DFT results

Within HSE06@PBE, HfPtS₄ (P2/m, No. 10) (-0.8% axial strain in the [001] direction) is found to have a theoretical band gap of 1.27 eV.

Within DFT-LDA, InGaS2 (P-6m2) (-1.5% uniaxial strain along [0001]) is found to have a theoretical band gap of 0.71 eV.

Within GGA-PBE, a two-dimensional crystal of PbS₂Se₂Sn₃ (under an in-plane biaxial strain of +1.5%) is found to have a theoretical band gap of 1.37 eV.

PtSiTi (F-43m, No. 216) (-0.8% equibiaxial strain in (001)) was studied in GW (G₀W₀@PBEsol), where its theoretical band gap equals 1.23 eV.

RbKO8Br2 (R3m) was studied in HSE06@PBE, where its theoretical band gap equals 4.95 eV.

rock-salt holmium mononitride was studied in WC, where its theoretical band gap equals 0.00 eV. In the lab, HoN (Fm-3m) shows a smallest direct gap of 1.48 eV (film, optical spectroscopy).

NiSeSn (P2₁3, No. 198) (-1% equibiaxial strain in (111)) was studied in GGA-PBE, where its theoretical band gap equals 0.00 eV.

Within HSE06@PBE, GeN₈Si₅ (Pm, No. 6) (-1.6% axial strain in the [100] direction) is found to have a theoretical band gap of 5.39 eV.

Pb3Ge3WO12 (R3) was studied in GGA-PBEsol, where its theoretical band gap equals 3.58 eV.

Within GGA-PBE, monoclinic C₅Nb₆ (C2/m, No. 12) is found to have a theoretical band gap of 0.00 eV. When C5Nb6 (phase not stated) is measured, the band gap is 0 eV (a metal, no gap).

Pb₃PtS₇Zr (I4mm, No. 107) was studied in GGA-PBEsol, where its theoretical band gap equals 0.00 eV.

Within HSE06@PBE, strontium lanthanum gallate (I4mm, No. 107) (+1.5% equibiaxial strain in (110), other strain components zero) is found to have a theoretical band gap of 5.28 eV.

Within GW (G₀W₀@PBE), MoO₆W (Amm2, No. 38) (external pressure of 6 GPa) is found to have a theoretical band gap of 2.33 eV.

HfO₆Pb₂Zr (Pmm2, No. 25) was studied in GGA-PBE, where its theoretical band gap equals 2.25 eV.

willemite-II silicon nitride (external pressure of 8 GPa) was studied in PBE0@PBE, where its theoretical band gap equals 6.29 eV. In the lab, Si3N4 (amorphous) at ambient pressure shows a band gap of 5.0 eV (approximate value).

Within GFN1-xTB (tight binding), C₈Si₇Sn (Cm, No. 8) is found to have a theoretical band gap of 2.32 eV.

Ga₂In₆STe₇ (Amm2, No. 38) (-1% axial strain in the [100] direction) was studied in r²SCAN+rVV10, where its theoretical band gap equals 0.16 eV.

Within GGA-PBE, AlMo₃Nb₃Pt (R3, No. 146) (uniaxial [0001] strain of +2%, laterally clamped) is found to have a theoretical band gap of 0.00 eV.

Within GGA-PBEsol, PbGeCSi (Pm) (+1% biaxial strain in the (001) plane) is found to have a theoretical band gap of 0.00 eV.

MoPdSi₂ (P2₁, No. 4) was studied in HSE06 hybrid DFT, where its theoretical band gap equals 0.00 eV.

Al₂CuPt (P4mm, No. 99) was studied in LDA (VWN), where its theoretical band gap equals 0.00 eV.

SnSiO4 (Cmmm) (+3.6% shear strain between [100] and [001]) was studied in GGA-PBE, where its theoretical band gap equals 1.78 eV.

Within GGA-PBE, Ni₃Sb₂Sn₂ (C2/m, No. 12) (uniaxial [001] strain of +1%, laterally clamped) is found to have a theoretical band gap of 0.00 eV.

IrPt (P-3m1) was studied in GGA-PBE, where its theoretical band gap equals 0.00 eV.